Calculated properties

We ran PW91 on a neutral missing Pt atom in PtPdSi in F-43m (pure-element reservoirs, 24-atom supercell) (remark: doubtful: it includes the strain energy of another functional's geometry) and found that its E_f is 1.95 eV.
When a neutral missing Al atom in lanthanum aluminum oxide in I4/mcm (40-atom supercell) is calculated with DFT (PBE), the total magnetic moment per cell is 3 μB and the largest single-site spin moment (m_max) is 0.203 μB.
We ran PBEsol+D3 on a neutral Cd vacancy (site 1 of 2) in Mg2Cd2ZnTe5 in Cm (30-atom cell, from the pure elements) (remark: doubtful: it includes the strain energy of another functional's geometry) and found that its E_f is 2.81 eV.
We ran PBE+D3 on a neutral missing Cu atom in cuprite (dicopper oxide) (O-rich case, periodic cell with 48 atoms) (remark: doubtful: it includes the strain energy of another functional's geometry) and found that its E_f is 0.01 eV.
When the (101) surface plane of theta-Al2Cu in I4/mcm (7.6 Å thick film) is calculated with WC, the near-Fermi-level density of states (DOS, window half-width ≈ 0.2 eV) is 0.376 states/eV per atom.
We ran PET-MAD-S 1.6 (machine-learned potential) on InGa3N4 in P-43m and found that its Γ-point frequency of the computational cell's topmost phonon branch is 666.6 cm⁻¹ and its ΔE_mix vs. F-43m GaN and F-43m InN is 45.25 meV per atom.
When the (010) surface plane of FeB-type zirconium monosilicide (5.7 Å thick film) is calculated with DFT (PBEsol), the workfunction is 3.82 eV.
We ran PET-OMAD-S (machine-learned potential) on Ga4Al2SbAs5 in Cm and found that its E_f is -0.30 eV/atom.
We ran DFT (PBE) on the (11-20) surface plane of Al2NP in P3m1 (12.2 Å thick film) and found that its surface energy γ is 0.13 J/m2.
When a 2D form of yellow thallous iodide (2-layer) is calculated with DFT (LDA), the electron affinity is 3.19 eV. Experimentally, TlI (Cmcm) has an electron affinity of 3 eV (p-type).
We ran HSE06@PBE on Al5Ga3C2O8 in P1 and found that its calculated bandgap energy is 4.78 eV.
We ran SCAN on a neutral missing Sr atom in Ba3Sr in Fm-3m (32-atom supercell) and found that its near-Fermi-level density of states (DOS, window half-width ≈ 0.4 eV) is 1.450 states/eV per atom.
We ran DFT (PBE) on Zn on the Al site in AgAlSSe in R3m (25% Zn-doped, at a (0001) biaxial strain of +3% (ordered structure's axes)) and found that its cell length a is 4.208 angstrom, its unit-cell edge length c is 19.63 angstrom, its mean separation between the doped site and its nearest neighbour (NN) is 2.257 angstrom and its relative change in mean atomic volume is 0.288 %.
We ran DFT (PBE) on P substituting for Ge in Si7Ge in R3 (1 in 4) and found that its near-Fermi-level density of states (DOS, window half-width ≈ 0.4 eV) is 0.184 states/eV per atom.
We ran DFT (LDA) on titanium monosilicide in Cmmm (remark: doubtful: it includes the strain energy of another functional's geometry) and found that its E_f is -0.61 eV/atom. Experimentally, TiSi (Pnma) has a formation enthalpy of -39.2 kcal/mol (298 K).
When potassium pentafluoroaluminate in P4/mmm is calculated with DFT (r2SCAN), the calculated bandgap energy is 7.45 eV.
We ran vdW-DF-cx on TiBr2Cl2 in P2 and found that its volume is 27.0 A^3/atom.
When Li4GeS4 in Cmcm is calculated with DFT (PBE), the ⟨ε∞⟩ is 4.435 and the n_avg (long-wavelength limit, mean over directions) is 2.106.
When the (11-20) surface plane of AlTaCSi in R3m (4.6 Å thick film) is calculated with revPBE, the workfunction is 3.95 eV.
When Ga3PAs2 in Pmn21 is calculated with DFT (PBEsol), the cell length a is 3.952 angstrom, the b is 11.87 angstrom, the unit-cell edge length c is 5.570 angstrom, the ρ is 4.959 g cm⁻³, the mean nearest-neighbour (NN) spacing is 2.398 angstrom and the shortest nearest-neighbor distance is 2.359 angstrom.
We ran DFT (LDA) on the (001) surface of α-PbO2-type SnO2 in Pbcn (13.1 Å film) and found that its calculated minimum direct energy gap is 0.543 eV. In the lab, SnO2 (Pbcn) shows a band gap of 3.74 eV (film, optical transmission).
We ran DFT (PBEsol) on a neutral Rb antisite on the K site in RbKBrI in P4/mmm (pure-element reservoirs, 32-atom supercell) and found that its E_f is -0.02 eV.
When simple cubic germanium in Pm-3m is calculated with DFT (r2SCAN), the volume is 19.2 A^3/atom. Experiment gives Ge (Fd-3m) a volume of 22.64 Å³/atom (298 K, diffraction).
We ran DFT (LDA) on Sn2C3Si7 in Cm and found that its calculated bandgap energy is 0.00 eV.
We ran DFT (r2SCAN) on the (001) surface plane of pyrite-type osmium diselenide (8.9 Å thick film) and found that its calculated minimum direct energy gap is 0.401 eV.
When L10 PdPt is calculated with DFT (PBE), the near-Fermi-level density of states (DOS, window half-width ≈ 0.2 eV) is 1.899 states/eV per atom and the mean magnitude of the group velocity on the Fermi surface is 3.223 10⁵ m/s.
We ran DFT (LDA) on the (100) surface plane of Ti2Cu in I4/mmm (7.2 Å thick film) (remark: doubtful: it includes the strain energy of another functional's geometry) and found that its surface energy γ is 2.48 J/m2.
We ran DFT (PBEsol) on Pd3PtSe4S4 in P-1 and found that its E_f is -0.29 eV/atom.
When In2PAs in R3m is calculated with DFT (PBE), the cell length a is 4.296 angstrom and the unit-cell edge length c is 42.08 angstrom.
When a sheet of Hf2TiS6 in C2/m (2 layers) is calculated with MACE-MPA-0+D3(BJ) (machine-learned potential), the cleaving energy is 0.40 J/m2.
When a neutral missing H atom in potassium magnesium hydride in Pm-3m (pure-element reservoirs, 40-atom supercell) is calculated with MACE-MPA-0 (machine-learned potential), the E_f is 1.00 eV.
When NaC in I41/acd is calculated with HSE06@PBE, the calculated bandgap energy is 4.59 eV.